DFT results

Na3CoO3 (P-1) by HSE06 -> theoretical bandgap 3.49 eV
hexagonal GST147 (P-3m1) by HSE06 -> theoretical bandgap 0.51 eV; vs experiment: GeSb4Te7 (amorphous): optical gap 0.5 eV (film, optical transmission)
C13H12O4 (P21) by HSE06 -> theoretical bandgap 3.78 eV
Gd4Al4O11 (P1) by HSE06 -> theoretical bandgap 2.22 eV
Swarts reagent (SbF3) (Imm2) by HSE06 -> theoretical bandgap 6.63 eV; vs experiment: SbF3 (Ama2): optical gap 4.3 eV (UV-vis-NIR absorption edge)
Cs2PaNpSe6 (Fm-3m) by HSE06 -> theoretical bandgap 0.00 eV
GeOCl2 (Pnna) by HSE06 -> theoretical bandgap 5.62 eV
ZnSnP4O12 (C2/c) by r2SCAN -> theoretical bandgap 4.45 eV
LaAgIn (Imm2) by r2SCAN -> theoretical bandgap 0.00 eV
K3Ce3MnS8 (R-3m) by HSE06 -> theoretical bandgap 0.91 eV
MgInGaO4 (Imma) by r2SCAN -> theoretical bandgap 2.68 eV
BaCePd2As2 (P-3m1) by HSE06 -> theoretical bandgap 0.00 eV